Simulation summary

When Li2ZnZrH8 (lithium zinc zirconium hydride) (P-1, No. 2) (at 5 GPa) is calculated with SCAN, the computed smallest valence-to-conduction band gap at the same k-point is 2.411 eV.
We ran HSEsol on a two-dimensional (2D) nanosheet of ZrS2 (zirconium sulfide) (-0.75% biaxial strain in its plane) and found that its computed smallest valence-to-conduction band gap at the same k-point is 2.551 eV.
We ran DFT-PBEsol on Rb5AgTe3 (P-62m) and found that its computed smallest valence-to-conduction band gap at the same k-point is 1.138 eV.
When Pb2TiSnO6 (Pmm2) (at 8 GPa) is calculated with SCAN, the computed smallest valence-to-conduction band gap at the same k-point is 3.032 eV.
When Hf2SnO6 (hafnium tin oxide) (P-3m1, No. 164) is calculated with DFT-PBEsol, the computed smallest valence-to-conduction band gap at the same k-point is 3.047 eV.
When α-CsPbI3 (Pm-3m) is calculated with DFT-PBEsol, the computed smallest valence-to-conduction band gap at the same k-point is 1.420 eV.
When ordered Si0.5Ge2.5N4 (Pm, No. 6) (-0.75% biaxial strain in the (001) plane) is calculated with DFT (LDA), the computed smallest valence-to-conduction band gap at the same k-point is 2.786 eV.
When ordered Zn0.5Cd0.5Ga2O4 (F-43m, No. 216) is calculated with rSCAN, the computed smallest valence-to-conduction band gap at the same k-point is 2.633 eV.
We ran revPBE on SiC (P3m1) and found that its computed smallest valence-to-conduction band gap at the same k-point is 2.911 eV. In the lab, SiC (3C, F-43m) shows a smallest direct gap of 6.0 eV (298 K).
We ran LAK on ordered Sc0.5In0.25Al0.25N (Cmmm, No. 65) (-1% uniaxial strain along [100]) and found that its computed smallest valence-to-conduction band gap at the same k-point is 1.584 eV.
We ran HSE06@PBE on ordered Sn0.25Ge0.25Si0.5O2 (Imm2, No. 44) (+0.5% uniaxial strain along [010]) and found that its computed smallest valence-to-conduction band gap at the same k-point is 4.625 eV.
When Ta2O5 (tantalum oxide) (Cmmm, No. 65) is calculated with DFT-PBE, the computed smallest valence-to-conduction band gap at the same k-point is 2.883 eV. In experiments on Ta2O5 (Amm2), the band gap is 4.0 eV (powder, diffuse reflectance).
We ran DFT-PBEsol on ordered Ba0.5Ca0.5Zr0.5Ti0.5O3 (F-43m, No. 216) and found that its computed smallest valence-to-conduction band gap at the same k-point is 2.373 eV.
When Na2Si2O5 (P4/mmm, No. 123) is calculated with AM05, the computed smallest valence-to-conduction band gap at the same k-point is 2.603 eV.
When HfSiO4 (F-43m, No. 216) (-2.4% biaxial strain in the (001) plane) is calculated with GW (G₀W₀@PBE), the computed smallest valence-to-conduction band gap at the same k-point is 6.991 eV.
When CsRbScTlCl6 (F-43m, No. 216) is calculated with DFT (r2SCAN), the computed smallest valence-to-conduction band gap at the same k-point is 3.578 eV.
When a two-dimensional (2D) nanosheet of ordered W0.5Mo0.5Se0.75S0.25Te (+1% biaxial strain in its plane) is calculated with DFT (r2SCAN), the computed smallest valence-to-conduction band gap at the same k-point is 1.292 eV.
When Si2N2O (Cmc21, No. 36) (-1.2% biaxial strain in the (001) plane) is calculated with GW (G₀W₀@PBEsol), the computed smallest valence-to-conduction band gap at the same k-point is 7.277 eV.
We ran HSE06@PBE on antifluorite Rb2S (Fm-3m) (-2% biaxial strain in the (001) plane) and found that its computed smallest valence-to-conduction band gap at the same k-point is 3.335 eV.
We ran HSE06@PBE on InGa2Al3P6 (indium gallium aluminum phosphide) (Pm, No. 6) (+1.5% biaxial strain in the (010) plane, other dimensions held) and found that its computed smallest valence-to-conduction band gap at the same k-point is 2.178 eV.
We ran HSE06@PBE on ordered SrI0.25Cl1.75 (Pm, No. 6) (on the lattice of Ba4ICl7) and found that its computed smallest valence-to-conduction band gap at the same k-point is 5.676 eV.
We ran hybrid DFT (HSE06) on a two-dimensional (2D) nanosheet of Sn2GeS6 and found that its computed smallest valence-to-conduction band gap at the same k-point is 2.348 eV.
We ran PBE+D3(BJ) on a two-dimensional (2D) nanosheet of BiSbN2F2 and found that its computed smallest valence-to-conduction band gap at the same k-point is 2.134 eV.
When Sc2GaN3 (scandium gallium nitride) (I4/mmm, No. 139) is calculated with DFT (r2SCAN), the computed smallest valence-to-conduction band gap at the same k-point is 0.905 eV.
We ran HSE06@PBE on Na2Zn2O3 (sodium zinc oxide) (P21/c, No. 14) (-3.6% biaxial strain in the (100) plane, other dimensions held) and found that its computed smallest valence-to-conduction band gap at the same k-point is 2.995 eV.
We ran GW (G₀W₀@PBEsol) on ZnCl2 (R-3m) and found that its computed smallest valence-to-conduction band gap at the same k-point is 6.314 eV.
When ordered HfS1.5Se0.5 (P3m1, No. 156) is calculated with optB88-vdW (remark: doubtful: the gap is so narrow that the bands may be crossed or inverted), the computed smallest valence-to-conduction band gap at the same k-point is 0.898 eV.
We ran HSE06+D3(BJ) on Na3Cl2Br (P-6m2, No. 187) and found that its computed smallest valence-to-conduction band gap at the same k-point is 5.225 eV.
We ran DFT-PBEsol on ordered Ba0.5Ca0.5SnO3 (P4/mmm, No. 123) (on the lattice of BaPbSn2O6) and found that its computed smallest valence-to-conduction band gap at the same k-point is 1.233 eV.
We ran DFT-PBE on Sc2AlN3 (C2/m) (-4.5% uniaxial strain along [100], other dimensions held) and found that its computed smallest valence-to-conduction band gap at the same k-point is 0.951 eV.
When a two-dimensional (2D) nanosheet of Pb3Ge5S3Se5 (on the lattice of Sn3Ge5S3Se5) is calculated with DFT-PBEsol, the computed smallest valence-to-conduction band gap at the same k-point is 0.984 eV.
When Ba2ScTaO6 (barium scandium tantalum oxide) (P4/mmm, No. 123) (+1% biaxial strain in the (110) plane) is calculated with DFT-PBE, the computed smallest valence-to-conduction band gap at the same k-point is 1.228 eV. As measured, unstrained Ba2ScTaO6 (Fm-3m) has a band gap of 4.66 eV (powder, diffuse reflectance).